| compound | space group | theory | average volume per atom [Å^3/atom] | experiment |
|---|---|---|---|---|
| monoclinic zirconium dioxide | P2₁/c | PET-OMAD-S (machine-learned potential) | 12 | volume 11.73 Å³/atom (298 K, diffraction) |
| AgLiO | P4/mmm | PBEsol | 12 | - |